First-principles data

At the HSE06+D3 level, ZrSnSSe$_3$ (#156) (under an applied pressure of 2 GPa) (remark: without LO-TO splitting) shows a highest optical phonon frequency at Γ of 325 1/cm.

According to PET-OMat-S (machine-learned potential), Co$_4$Ni (#71) (+2.4% (100) biaxial strain) has an average volume per atom of 11.2 Å^3/atom.

According to DFT-r2SCAN, alpha-mercuric sulfide has a lowest zone-center optical phonon frequency (negative if imaginary) of 36.44 1/cm, an ε$_∞$ (isotropic average) of 6.770 and a n$_{avg}$ (long-wavelength limit, mean over directions) of 2.602. As measured, HgS (P3221) has an electronic permittivity of 7.9 (α, along c) and a refractive index of 2.854 (cinnabar, at 589 nm).

According to DFT-r2SCAN, Pd$_5$Cu (#123) has a near-Fermi-level density of states (DOS, window half-width ≈ 0.2 eV) of 1.695 states/eV per atom.

According to MACE-MPA-0 (machine-learned potential), Cu$_2$MnSnSSe$_3$ (#8) has an average volume per atom of 23.3 Å^3/atom.

According to PET-OMAD-S (machine-learned potential), SrMg$_2$As$_2$ (#164) (+3% uniaxial deformation along [0001]) has a mean phonon thermal conductivity κ$_{ph}$ at a temperature of 300 K of 5.461 W/m·K, a 300 K lattice thermal conductivity (LTC) transverse to the c axis of 5.519 W/m·K, a lattice thermal conductivity κ$_L$ along c at room temperature of 5.346 W/m·K and a mean κ$_{lat}$ of the monoisotopic crystal at room temperature of 5.516 W/m·K.

According to DFT-PBEsol, tricopper silicide (Cu$_3$Si) (#123) has a ρ of 7.709 g/cc, a mean nearest-neighbour distance of 2.544 Å, a unit-cell parameter a of 2.571 Å, a length of lattice vector c of 7.128 Å and an avg. 1NN shell distance (Cu site) of 2.607 Å.

At the rigid-ion Morse (force field) level, rutile stannic oxide (+0.75% (100) biaxial strain) shows an average volume per atom of 12.1 Å^3/atom. In the lab, unstrained SnO2 (P42/mnm) shows a volume of 11.97 Å³/atom (diffraction).

At the DFT-r2SCAN level, Ti$_3$Cu$_2$Zn (#123) shows an average volume per atom of 14.7 Å^3/atom.

At the DFT-PBEsol level, CsPbBiCl$_6$ (#149) shows a bulk modulus of 11 GPa.

According to HISS, Hf$_2$RhAu$_3$ (#99) (+0.5% uniaxial deformation along [110]) has a calculated band gap E$_g$ of 0.00 eV.

At the optPBE-vdW level, mercuric telluride (HgTe) (#136) (remark: without LO-TO splitting) shows a highest optical phonon frequency at Γ of 127 1/cm. In experiments on HgTe (zinc blende, F-43m), the highest zone-centre phonon is 116 cm⁻¹ (film, 1.5 K, resonant Raman scattering).